Calculated properties

Hf₂VPt (P4/mmm) was studied in PBEsol+DMFT, where its largest local d moment surviving at long times in the paramagnet equals 1.010 μB, its instantaneous d-shell moment (maximum over sites) equals 2.106 μB and its effective mass enhancement equals 1.722.
Within HSE, the (101̄0) surface plane of Zr₂N (P3̄m1) (5.6 Å film) is found to have a calculated band gap of 0.00 eV.
Within rev-vdW-DF2, SnWMoSe5S (Cm) is found to have a heat of formation of -0.41 eV atom⁻¹.
A neutral Rh-on-Fe antisite in FeRhNi6 (P4/mmm) (32-atom cell, from the pure elements) was studied in r2SCAN+rVV10 (remark: doubtful: it includes the strain energy of another functional's geometry), where its energy of formation equals 0.40 eV.
Within HISS, the (100) surface plane of CaLa₂Ni₂ (Cmmm) (8.3 Å film) is found to have a calculated band gap of 0.00 eV.
Within PET-OMat-S (machine-learned potential), Cd3SnPb2As3Sb3 (Cm) is found to have a G_Hill of 12.07 GPa, a modulus of elasticity (Hill average) of 32.42 GPa, an ω_max(Γ) of the simulation cell of 203.5 cm-1, an energy relative to the composition-weighted average of CdSnAsSb and CdPbAsSb in their R3m forms of -1.516 meV per atom, an isotropic Poisson ratio (VRH) of 0.343 and a vL (polycrystal) of 2.904 km/s.
Ag substituting for Cu in MnCuGa (P63/mmc) (1 in 12) was studied in r²SCAN (remark: doubtful: it includes the strain energy of another functional's geometry), where its substitution energy equals 0.59 eV.
ilmenite-type NaMnCl₃ was studied in PET-OMat-S (machine-learned potential), where its volume equals 24.0 A^3/atom. When it is measured, the volume is 23.36 Å³/atom (diffraction).
Within SG4, the (001) surface plane of LiPoO₂Br (P2₁/m) (7.2 Å film) (remark: doubtful: it includes the strain energy of another functional's geometry) is found to have a surface energy per unit area of 0.72 J m-2.
Iron-site manganese (Mn_Fe) in L12 FePd₃ (1 in 8) was studied in HSE (remark: doubtful: it includes the strain energy of another functional's geometry), where its substitution energy equals -0.62 eV.
Within GGA-PBEsol, the (010) surface plane of La₂PdGe₂ (C2/m) (8.8 Å film) is found to have a surface energy per unit area of 1.28 J m-2.
Within HSE, the (001) surface of CrAg8 (I4/mmm) (8.1 Å film) is found to have a net magnetization of 0.55 Bohr magnetons per atom.
Within HISS, a sheet of HfV2SnS8 (Pm) (1 layer) (remark: doubtful) is found to have a calculated band gap of 0.60 eV.
Within GGA-PBEsol, nitrogen-site carbon (C_N) in B1 ZrN (1 in 16) is found to have a mean density of states in a window of roughly ±0.4 eV centred on EF of 0.311 states/eV per atom.
A neutral nickel vacancy (V_Ni) (site 4 of 4) in Pt₂PdNi₉ (P4/mmm) (48-atom cell, from the pure elements) was studied in PET-OMat-S (machine-learned potential), where its energy of formation equals 1.28 eV.
Within r²SCAN, a neutral oxygen interstitial defect (Oᵢ) in La₄Pt (I4/m) (25-atom cell) is found to have a mean density of states in a window of roughly ±0.4 eV centred on EF of 1.168 states/eV per atom.
The (100) surface plane of MgAgZn₂ (I4̄m2) (8.2 Å film) was studied in MGGAC, where its E_vac − EF equals 4.02 eV.
Within SevenNet-l3i5 (machine-learned potential), beta-K2SO4-type Ba₂SiO₄ is found to have a heat of formation of -2.98 eV atom⁻¹. Measurements on it find a formation enthalpy of -2297 kJ/mol (298 K, calorimetry).
Within MACE-MPA-0 (machine-learned potential), LaZn₃Si (I4mm) is found to have a volume of 19.2 A^3/atom.
A neutral antimony vacancy (V_Sb) (site 5 of 6) in InAl₅Sb₆ (Pm) (24-atom cell) was studied in MS0 (remark: doubtful), where its M_tot per cell equals 0.332 μB and its largest on-site spin moment equals 0.030 μB.
Within HSE, Nb₈Mn₃Fe₅ (Pm3̄m) (remark: doubtful: it includes the strain energy of another functional's geometry) is found to have an energy relative to the composition-weighted average of NbMn and NbFe in their Pm3̄m forms of -19.54 meV per atom.
Within GGA-PBEsol, SrAg2GaS4 (I-42m) is found to have a volume of 20.9 A^3/atom.
Within rMS-RPBEl, the (100) surface of BaCoNiP2 (I-4m2) (7.6 Å film) (remark: doubtful: it includes the strain energy of another functional's geometry) is found to have a surface energy per unit area of 0.74 J m-2.
Within r²SCAN, NdSBr (P21/c) is found to have a largest on-site spin moment of 2.704 μB.
A neutral carbon vacancy (V_C) (next to 5 Nb and 1 Ta) in TiNb₄TaC₆ (P1) (36-atom cell, from the pure elements) was studied in PET-OMAD-S (machine-learned potential), where its energy of formation equals 0.01 eV.
A neutral silicon vacancy (V_Si) in BaSi (Pnma) (32-atom cell, Si-rich) was studied in PET-OMAD-S (machine-learned potential), where its energy of formation equals 1.58 eV.
Tellurium-site sulfur (S_Te) (site 2 of 5) in SnGe₇Se₃Te₅ (Pm) (1 in 10) was studied in SevenNet-l3i5 (machine-learned potential), where its substitution energy equals -0.24 eV.
Within GGA-PBEsol, K₃CrH₆ (Fm3̄m) is found to have a largest on-site spin moment of 2.219 μB.
CaPdF5 (C2/c) was studied in AM05 (remark: doubtful: it includes the strain energy of another functional's geometry), where its heat of formation equals -2.36 eV atom⁻¹.
A (001) slab of Au₃Cu₂ (about 13 Å thick ({111} on the underlying tetragonal axes)) was studied in LDA (VWN), where its calculated band gap equals 0.00 eV.
LaAuZn₂Si (Imm2) was studied in BEEF-vdW (remark: doubtful: it includes the strain energy of another functional's geometry), where its heat of formation equals -0.51 eV atom⁻¹.
A neutral manganese vacancy (V_Mn) in TaMnRuGa (F4̄3m) (32-atom cell) was studied in r²SCAN, where its mean density of states in a window of roughly ±0.4 eV centred on EF equals 0.491 states/eV per atom, its spin polarisation near the Fermi level equals -76.18 %, its M_tot per cell equals 8.69 μB and its largest on-site spin moment equals 3.457 μB.